Computed values

Task: estimate the r2SCAN+D3(BJ)-ATM result for Sr2SiO4 [Fddd].
Answer: lowest optical-branch frequency at the BZ center (negative for an imaginary mode) 65.42 cm⁻¹, average ε_∞ 2.914 and long-wavelength index of refraction (isotropic average) 1.707
When Sr2SiO4 (P21/c) is measured, the refractive index is 1.756 (at 589 nm, greatest principal value, immersion).

Task: estimate the GAM result for WSe3 [Im-3] (-3% biaxial strain in the (001) plane).
Answer: lowest optical-branch frequency at the BZ center (negative for an imaginary mode) 53.89 cm⁻¹